Simulation summary

Formula  Space group  Case  Method  Remark  Result  experiment
GeSn₃O₄  -  nanosheet  PBEsol  -  calculated bandgap energy 2.68 eV  -
h-BN  P6₃/mmc  -1.2% isotropic strain within the (0001) plane  r2SCANh  -  calculated minimum direct energy gap 5.007 eV  BN (hexagonal (layered), P63/mmc): smallest direct gap 6.42 eV (film, 300 K, photocurrent excitation spectroscopy)
cubic HfO₂  -  -  PBE  -  calculated bandgap energy 4.00 eV  HfO2 (monoclinic, P21/c): band gap 5.7 eV
CrPCl  -  nanosheet, ΔL/L_0 = +3% along the in-plane direction orthogonal to a shortest lattice vector, other dimensions clamped  PBEsol  -  calculated bandgap energy 0.74 eV  -
Si2N2O  Cmc21  +1% uniaxial strain along [001], other dimensions held  GLLB-SC  -  calculated bandgap energy 7.76 eV  -
Sn₃C₂Ge  Cmc2₁  -  TPSS  doubtful: it includes the strain energy of another functional's geometry  enthalpy of formation 0.63 eV per atom  -
BeZnO₂  P3m1  uniaxial strain ε = -1.5% along [11̄00]  PET-OMAD-S+D3(BJ) (machine-learned potential)  -  ΔE vs. the undeformed cell 1.121 meV atom⁻¹; uniaxial stress σ (positive in tension) -2.666 GPa  -
CuZnSn2O6  R3  -  SevenNet-0 (machine-learned potential)  without LO-TO splitting  highest optical phonon frequency at Γ 557 1/cm  -